Computed values

Task: estimate the r2SCAN result for Mo1 Nb1 P3 Ta1 (Amm2) (-2% [100] uniaxial strain).
Answer: V/N 15.3 Å³/atom

Q: What does PBE give for copper?
A: The V/N is 11.9 Å³/atom.
Experimentally, it has a volume of 11.81 Å³/atom (diffraction).

Task: estimate the LDA result for Zr3HfO8 (P4/mmm) (at 4.5 GPa).
Answer: V/N 10.4 Å³/atom

Task: estimate the PET-OMAD-S (machine-learned potential) result for N6 Nb5 Zr1 (Cmmm).
Answer: V/N 10.7 Å³/atom

Task: estimate the PBEsol result for B1 C2 Ta1 (P3m1).
Answer: V/N 10.1 Å³/atom

Task: estimate the PBE result for Ge4 Si1 Sn1 (Imm2) (biaxial ε_∥ = -1%, (001) plane).
Answer: V/N 25.2 Å³/atom

Task: estimate the PBEsol result for Co1 Ni1 Ru1 (P3m1) (biaxial ε_∥ = +3%, (0001) plane).
Answer: V/N 12.0 Å³/atom

Task: estimate the PBE result for Au2 Cu1 Sn1 (C2/m) (under an applied pressure of 0.5 GPa).
Answer: V/N 18.5 Å³/atom

Q: What does PBE+U give for Mn2 Na2 O7 Si2 (Ama2)?
A: The V/N is 13.6 Å³/atom.
In the lab, Mn2 Na2 O7 Si2 (P21/c) shows a volume of 12.86 Å³/atom (diffraction).

Task: estimate the PBEsol result for In2AlGaO6 (R3) (+1.6% biaxial strain in the (0001) plane).
Answer: V/N 11.1 Å³/atom

Task: estimate the PBE result for Co1 Ni1 Ru2 (P3m1).
Answer: V/N 12.6 Å³/atom

Q: What does PBE give for Pd3HgCd3Sn (Pm) (+2% biaxial strain in the (100) plane)?
A: The V/N is 19.6 Å³/atom.

Task: estimate the r2SCAN result for B2 nickel monoaluminide (Pm-3m).
Answer: V/N 11.7 Å³/atom
In the lab, NiAl (Pm-3m) shows a volume of 11.96 Å³/atom (diffraction).

Task: estimate the PBEsol result for distrontium iridium tetroxide (I4/mmm).
Answer: V/N 13.7 Å³/atom
In the lab, Sr2IrO4 (I41/acd) shows a volume of 13.89 Å³/atom (diffraction).

Task: estimate the PET-MAD-S 1.6 (machine-learned potential) result for CaZrRh2In10 (Pmmm) (-1.2% uniaxial strain along [001]).
Answer: V/N 22.2 Å³/atom

Q: What does PBEsol give for Bi1 Cl2 Cu1 S1 (Cmcm) (-3% [010] uniaxial strain) (remark: doubtful: it relaxed to a cell whose proportions differ from the given one's by over 8%)?
A: The V/N is 20.7 Å³/atom.
Experimentally, unstrained Bi1 Cl2 Cu1 S1 (Cmcm) has a volume of 21.81 Å³/atom (diffraction).

Q: What does r2SCAN give for Ge1 Pt1 Se1 Te1 (P4/mmm)?
A: The V/N is 21.3 Å³/atom.

Q: What does PBEsol give for MnFe2Co2 (Fmmm) (+2.25% biaxial strain in the (001) plane)?
A: The V/N is 11.2 Å³/atom.

Q: What does rev-vdW-DF2 give for As1 Cl1 F4 Sn4 (Cm) (under an applied pressure of 3 GPa)?
A: The V/N is 19.0 Å³/atom.

Task: estimate the r2SCAN result for MoSi2-type Au2Al.
Answer: V/N 16.4 Å³/atom

Task: estimate the PBEsol result for B2 Co1 Ni1 (Pmn2_1).
Answer: V/N 7.7 Å³/atom

Q: What does PBE give for Bi6 Ca5 Mn2 (Pbam)?
A: The V/N is 31.5 Å³/atom.

Q: What does r2SCAN give for Lu1 O3 Y1 (P3m1) (+0.8% [0001] uniaxial strain)?
A: The V/N is 13.1 Å³/atom.

Task: estimate the PET-OMat-S (machine-learned potential) result for ordered Sn0.125Ge0.25Si0.625 (P3m1) (under an applied pressure of 6 GPa).
Answer: V/N 21.2 Å³/atom

Task: estimate the PBEsol result for ordered AlP0.25As0.75 (Amm2).
Answer: V/N 22.3 Å³/atom

Task: estimate the SevenNet-l3i5 (machine-learned potential) result for Al1 Ga1 O6 Sc2 (R3) (under an applied pressure of 2.5 GPa).
Answer: V/N 10.4 Å³/atom

Task: estimate the PBEsol result for Hf2 Mo1 Si8 W1 (Cmm2).
Answer: V/N 14.5 Å³/atom

Q: What does PBEsol give for Mn3InC (Pm-3m) (no spin)?
A: The V/N is 11.3 Å³/atom.

Q: What does r2SCAN give for ilmenite-type MnGeO3 (R-3)?
A: The V/N is 10.4 Å³/atom.
Measurements on MnGeO3 (Pbca) find a volume of 12.20 Å³/atom (diffraction).

Q: What does PBE give for germanium (under an applied pressure of 1.5 GPa)?
A: The V/N is 23.5 Å³/atom.
Experimentally, Ge (Fd-3m) at ambient pressure has a volume of 22.64 Å³/atom (298 K, diffraction).

Q: What does PET-OMAD-S (machine-learned potential) give for gallium-I (biaxial ε_∥ = -3%, (001) plane)?
A: The V/N is 18.4 Å³/atom.
Measurements on unstrained Ga (Cmce) find a volume of 19.59 Å³/atom (diffraction).

Task: estimate the PBEsol result for cubic LaAlO3 (Pm-3m) (-0.75% biaxial strain in the (001) plane).
Answer: V/N 10.6 Å³/atom
Experimentally, unstrained LaAlO3 (Pm-3m) has a volume of 11.11 Å³/atom (diffraction).